DFT results

RbSO4F (P-1) was studied in r2SCAN meta-GGA, where its calculated bandgap energy equals 3.2 eV.
ordered In0.6Al0.4P (R3m, No. 160) ((11-20) in-plane biaxial strain of -2%) was studied in DFT-LDA, where its calculated bandgap energy equals 0.8 eV. As measured, In0.6Al0.4P (alloy, P63mc) has a band gap of 2.23 eV (nanostructure, 300 K, photoluminescence).
Fe5NiPt4 (P4/mmm, No. 123) (uniaxial [001] strain of +1.5%) was studied in rev-vdW-DF2, where its calculated bandgap energy equals 0.0 eV.
ordered AlP0.25As0.25Sb0.5 (Cm, No. 8) (uniaxial [001] strain of +3%) was studied in RS-DDH, where its calculated bandgap energy equals 1.3 eV.
AlNi4Ti2Zn (P-3m1, No. 164) (uniaxial [1-100] strain of -3.6%) was studied in optB86b-vdW, where its calculated bandgap energy equals 0.0 eV.
Cs2HKO8S2 (C2/m, No. 12) (in the unit cell of Cs2KHSe2O8) was studied in evGW0@r2SCAN, where its calculated bandgap energy equals 8.3 eV.
Within HSE06 hybrid DFT, Ac2HfN2S2 (I4/mmm, No. 139) (uniaxial [001] strain of +1.5%) is found to have a calculated bandgap energy of 2.0 eV.
O7PRh3 (R3m, No. 160) (in the unit cell of Co3PO7) was studied in HSE06 hybrid DFT, where its calculated bandgap energy equals 0.0 eV.
Within HSE06 hybrid DFT, ordered Cu2SiSe0.5S0.5Te2 (Cm, No. 8) is found to have a calculated bandgap energy of 0.0 eV.
Within DFT (PBEsol), CaIn5O8 (F-43m) (at 5 GPa) is found to have a calculated bandgap energy of 0.0 eV.
Within DFT-LDA, ordered AgAlSTe0.5Se0.5 (P1, No. 1) (ordered, space group P1, 67% unlike pairs) is found to have a calculated bandgap energy of 1.1 eV.
Within HSE06 hybrid DFT, ordered CoGa0.8Al0.2 (P4/mmm, No. 123) (uniaxial [110] strain of -0.75%) is found to have a calculated bandgap energy of 0.0 eV.
Within MGGAC, Mn2Sn (P-62m) (spins ferromagnetic) is found to have a calculated bandgap energy of 0.0 eV.
Cu3Ga3Se8Si (P-4, No. 81) was studied in HSE06 hybrid DFT, where its calculated bandgap energy equals 2.0 eV.
AgGaHg2Te4 (I-4, No. 82) was studied in PBEsol+D3(BJ), where its calculated bandgap energy equals 0.0 eV.
C6H16ClN (P31c) (at 1.5 GPa) was studied in CAM-B3LYP, where its calculated bandgap energy equals 10.6 eV.
Mg2Cd2ZnSe5 (Imm2) (on the lattice of Mg2Cd2ZnS5) was studied in r2SCAN0, where its calculated bandgap energy equals 3.9 eV.
Within BLYP+D3(BJ), zinc silicon arsenide (Pna21, No. 33) is found to have a calculated bandgap energy of 1.2 eV. In the lab, ZnSiAs2 (I-42d) shows a band gap of 1.74 eV.
As4Te3 (R-3m, No. 166) ((0001) in-plane biaxial strain of -2.4%) was studied in DFT-LDA, where its calculated bandgap energy equals 0.0 eV.
Within WC, HfLi2SSe2 (C2/m, No. 12) is found to have a calculated bandgap energy of 0.5 eV.
Within RS-DDH, CH3N3O2S (P-1, No. 2) (1 GPa) is found to have a calculated bandgap energy of 7.4 eV.
Within GW (G0W0 from r2SCAN), carbon dioxide (P6222, No. 180) is found to have a calculated bandgap energy of 9.6 eV.
Co2Pt (Cmcm) (spins parallel) was studied in HISS, where its calculated bandgap energy equals 0.0 eV.
Sb3Te4 (R-3m, No. 166) was studied in r2SCAN+D4, where its calculated bandgap energy equals 0.0 eV.
LaPTeZn (R-3m, No. 166) was studied in SCAN+rVV10 (remark: doubtful: the gap is so narrow that the bands may be crossed or inverted), where its calculated bandgap energy equals 0.1 eV.
ordered Al1.5Ga0.5Se3 (Cm, No. 8) ((001) in-plane biaxial strain of +3%) was studied in HSE06 hybrid DFT, where its calculated bandgap energy equals 3.1 eV.
Within HSE06 hybrid DFT, AgGa2Mg6 (P-62m, No. 189) (in the unit cell of Mg6CuGa2) is found to have a calculated bandgap energy of 0.0 eV.
BeS3TeZn3 (Ima2, No. 46) was studied in HSE06 hybrid DFT, where its calculated bandgap energy equals 1.9 eV.
Within PBEsol+SOC, iron sesquisulfide (R-3c, No. 167) is found to have a calculated bandgap energy of 0.0 eV.
Within HSE06 hybrid DFT, C10H8Br2Cl2N2Pd (P-1, No. 2) is found to have a calculated bandgap energy of 4.0 eV.
Hf2PtSe6 (R-3, No. 148) was studied in GW (G0W0 from HSE06), where its calculated bandgap energy equals 1.8 eV.
Within HSE06 hybrid DFT, ordered In0.5Ga0.5P (P3m1, No. 156) ((0001) in-plane biaxial strain of +0.75%) is found to have a calculated bandgap energy of 1.4 eV. Experiment gives unstrained In0.5Ga0.5P (alloy, F-43m) a band gap of 1.9 eV (298 K, direct, random alloy (disordered Ga/In)).